* Ti3Nb2Ge3 (space group P63/mcm): r2SCAN meta-GGA density of states within about 0.4 eV of the Fermi level 0.672 states/eV per atom
* Zn6S5Se (space group Pm), neutral S self-interstitial (S_i), 24-atom supercell, referenced to the pure elements: DFT-LDA (remark: doubtful: it includes the strain energy of another functional's geometry) formation energy 1.68 eV
* La2Hf2O5Se2 (space group I4/mmm): HISS+SOC calculated smallest direct gap 2.969 eV
* Zr3NbAl12 (space group P4mm): BEEF-vdW density of states within about 0.4 eV of the Fermi level 0.314 states/eV per atom
* Zr2Mo2SiGe (space group P21/m): r2SCAN meta-GGA mean distance from Si to its 9 nearest neighbours 2.701 Å, mean distance from Ge to its 9 nearest neighbours 2.734 Å
* K2CuO2, (110) thin film, approximately 11 Å thick, indexed in the ordered unit cell, with Ni on the outermost Cu sites: HSE06 hybrid DFT (remark: doubtful) electron affinity 2.95 eV
* Y2O3 (space group C2/m): r2SCAN meta-GGA bulk modulus 152 GPa; vs experimental value: Y2O3 (cubic, Ia-3): bulk modulus 150 GPa
* InGa5P2As4 (space group Pmm2), neutral Ga on the P site (Ga_P) (site 2 of 2), 24-atom supercell: r2SCAN meta-GGA (remark: doubtful) net spin moment of the cell 0.469 μB, largest spin moment on one atom 0.086 μB
* HfRu6Zn (space group P-6m2): DFT (PBEsol) volume 14.2 Å³ per atom
* Ba2UCu2S5 (space group C2/m), neutral Cu on the S site (Cu_S) (site 1 of 3), 30-atom supercell: r2SCAN meta-GGA net spin moment of the cell 7 μB, largest spin moment on one atom 2.312 μB
* Ag3AuHg2O8 (space group P-1): r2SCAN meta-GGA mean distance from Au to its 4 nearest neighbours 1.993 Å
* SrZn2Ge2 (100) surface (space group P4/nmm), thickness t = 6.5 Å: DFT (PBEsol) surface energy 0.86 J/m²
* LaRhPdP2, (100) thin film, roughly 8 angstroms thick, using the ordered phase's crystallographic axes: HSE06 hybrid DFT calculated band gap 0.00 eV
* ScIBr (space group P21/m): r2SCAN+D3(BJ) volume 29.9 Å³ per atom
* Pt3Al (space group I4/mcm), W substituting for Al, 1 in 8: r2SCAN meta-GGA density of states within about 0.4 eV of the Fermi level 0.466 states/eV per atom
* CoC4N6 (space group P42/mnm): HSE06 hybrid DFT calculated band gap 3.95 eV
* FeCo2Ni (space group P4mm): PBEsol+DMFT largest lasting moment of a d shell in the paramagnet 1.877 μB, largest instantaneous moment of a d shell 2.425 μB
* SrCr2As2 (space group I4/mmm): OFR2 (remark: not the ground state) density of states within about 0.4 eV of the Fermi level 0.683 states/eV per atom, spin polarisation near the Fermi level -6.08 %, largest spin moment on one atom 2.392 μB; vs experimental value: ordered moment 1.9 μB (polycrystal, for Cr, 12 K, neutron powder diffraction)
* ZrGeO4 (space group I41/a), Li dopant on a Ge site (Li_Ge), on 1 of 10 sublattice sites: HSE06 hybrid DFT calculated widest gap near the Fermi level 3.617 eV, calculated gap between filled and empty levels 0.468 eV, net spin moment of the cell 3 μB, largest spin moment on one atom 0.585 μB
* KZnSb (space group P-6m2), (11-20) surface, 9.0 Å film: HSEsol electron affinity 2.55 eV
* BaNi3Ga2 (001) surface (space group P-1), thickness t = 13.9 Å: r2SCAN meta-GGA work function 3.05 eV
* InGa6P7 (space group R3), Al dopant on a Ga site (Al_Ga) (site 1 of 2), Al doping level: 8.33%: HSE06 hybrid DFT (remark: doubtful: the k-points may have missed a band edge, or a crossing of bands) calculated widest gap near the Fermi level 2.299 eV, calculated gap between filled and empty levels 2.299 eV
* D022 VPd3 (space group I4/mmm), Sn dopant on a Pd site (Sn_Pd) (site 2 of 2), on 1 of 24 sublattice sites: SevenNet-l3i5 (machine-learned potential) substitution energy -0.26 eV
* RbCrC2O6 (space group R-3), Si dopant on a C site (Si_C), on 1 of 8 sublattice sites: r2SCAN+rVV10 net spin moment of the cell 12 μB, largest spin moment on one atom 2.607 μB